Q: What does PET-MAD-S 1.6 (machine-learned potential) give for a sheet of rhombohedral Sb2Se3 (R-3m) (1 layer) (remark: doubtful: it includes the strain energy of another functional's geometry)?
A: The cleavage energy is 0.0 J/m².

Q: What does PBE0@PBE give for hexagonal magnesium telluride (P6₃mc)?
A: The theoretical direct band gap is 3.798 eV.
In the lab, MgTe (F-43m) shows a band gap of 3.6 eV.

Q: What does DFT-LDA give for tetragonal niobium phosphide (I4₁md)?
A: The ΔEf is -1.1 eV atom⁻¹.

Q: What does GGA-PBEsol give for the (110) surface of cubic SrF2 (Fm-3m) (16.3 Å film)?
A: The surface formation energy is 0.6 J/m².
When SrF2 (fluorite, Fm-3m) is measured, the surface energy is 0.42 J/m² (controlled cleavage).

Q: What does MACE-MPA-0 (machine-learned potential) give for neutral v_As (site 3 of 4) in monoclinic GaIn₄As₄Sb (Cm) (30 atoms per supercell, pure elements as reference)?
A: The ΔEf is 1.9 eV.

Task: estimate the GGA-PBEsol result for neutral Sb_Te in tetragonal LaSbTe (P4/nmm) (24-atom host supercell).
Answer: mean radial displacement of the defect's first coordination shell (positive outward) 0.009 Å and greatest distance moved by any host atom 0.032 Å

Task: estimate the PET-OMat-S (machine-learned potential) result for the trigonal Ti₂HfN₃ (101̄0) surface (P3̄m1) (10.6-Å-thick slab).
Answer: surface formation energy 2.4 J/m²

Q: What does GGA-PBE give for the (010) surface of MgCd3O4 (Amm2) (8.7 Å film)?
A: The ionization potential is 5.3 eV.